Simulation summary

Na2OsBr6 (No. 225); DFT (PBEsol); magnetic moment per atom 0.22 μB/atom
BaFe2ZrO6 (P4/mmm); HSEsol; magnetic moment per atom 1.00 μB/atom
CoNi3V8 (No. 221); DFT (PBE); magnetic moment per atom 0.10 μB/atom
FePd3 (Pmmm); DFT (PBEsol); magnetic moment per atom 1.00 μB/atom [measured: FePd3 (Cu3Au type, Pm-3m): saturation moment per atom = 1 μB (approximate value)]
GaVCGe (No. 156), at a pressure of 3 GPa; DFT (PBEsol) (remark: doubtful); magnetic moment per atom 0.10 μB/atom
Li2CrSiO5 (No. 31); PBE+U; magnetic moment per atom 0.22 μB/atom
MnCoNi6 (No. 12), (001)-plane biaxial strain: -1%; DFT (PBEsol); magnetic moment per atom 1.07 μB/atom
PbVH8 (No. 38); DFT (PBEsol) (remark: not the ground state); magnetic moment per atom 0.27 μB/atom
Ni15Al4Ge (No. 123), shear strain of +2.25% between the [110] and [001] directions; DFT (PBEsol); magnetic moment per atom 0.14 μB/atom
NdMn2Si2 (I4/mmm); DFT (PBEsol); magnetic moment per atom 1.31 μB/atom [measured: saturation moment per atom = 1.03 μB (ThCr2Si2 type, powder, 4.2 K, at 20 kOe, Faraday method)]
MoCoCu2 (No. 38), +3% axial strain in the [100] direction; DFT (PBE); magnetic moment per atom 0.10 μB/atom
Ni2InAlO5 (No. 194); PBE+U; magnetic moment per atom 0.00 μB/atom
Sr2FePtO6 (No. 123); DFT (LDA); magnetic moment per atom 0.42 μB/atom
Fe9Pt2Pd (P4/mmm), +4.5% biaxial strain in the (100) plane, other dimensions held; DFT (PBE); magnetic moment per atom 2.22 μB/atom
Li2MnV3O8 (No. 160), -0.5% axial strain in the [0001] direction; revTPSS; magnetic moment per atom 0.57 μB/atom
AgMnRhO4 (No. 74); PBE+U; magnetic moment per atom 0.43 μB/atom
CoNi3Pt8 (No. 221); DFT (PBEsol); magnetic moment per atom 0.68 μB/atom
WReSe4 (P-6m2); PBE+D3(BJ); magnetic moment per atom 0.05 μB/atom
CoNi2WO6 (No. 146), at a pressure of 2 GPa; DFT (PBE); magnetic moment per atom 0.30 μB/atom
Fe3Co2Ni (No. 123), shear strain of +1.8% between the [100] and [001] directions; DFT (PBEsol); magnetic moment per atom 2.04 μB/atom
BaMoS3 (No. 194); DFT (LDA); magnetic moment per atom 0.24 μB/atom
KTiOSe (No. 25), (100)-plane biaxial strain: -0.75%; SCAN; magnetic moment per atom 0.25 μB/atom
Co3PdB2 (No. 42), +3% [001] uniaxial strain, lateral dimensions fixed; RPBE; magnetic moment per atom 0.59 μB/atom
PbVNAs (No. 156); DFT (r2SCAN); magnetic moment per atom 0.32 μB/atom
Co3Ni2 (No. 12); LDA (VWN); magnetic moment per atom 1.21 μB/atom [measured: Co0.6Ni0.4 (alloy, Fm-3m): saturation moment per atom = 1.33 μB]
BiFeO3 (No. 161), at a pressure of 5 GPa; HSE03; magnetic moment per atom 0.00 μB/atom [measured: BiFeO3 (perovskite): saturation moment per atom = 0.01 μB (in a saturating field, 5 K, weak ferromagnetism of canted antiferromagnet, epitaxial film, SQUID magnetometry)]
MnCoPt3Ni3 (P-4m2); DFT (LDA); magnetic moment per atom 0.00 μB/atom
Ca3Mn7BC (P-3m1); DFT (PBE); magnetic moment per atom 1.25 μB/atom
RuMnCoSi (No. 216); DFT (PBE); magnetic moment per atom 1.00 μB/atom [measured: RuMnCoSi (alloy, Fm-3m): saturation moment per atom = 0.98 μB (3 K, vibrating sample magnetometry)]
Fe3Ir6GeSi2 (P-3m1), on the lattice of Fe3Co6GeSi2; DFT (PBE); magnetic moment per atom 0.78 μB/atom
PtCoAl (No. 156); DFT (PBE); magnetic moment per atom 0.25 μB/atom
Fe7CoNi6 (No. 123), -2.4% axial strain in the [001] direction; DFT (PBEsol); magnetic moment per atom 1.63 μB/atom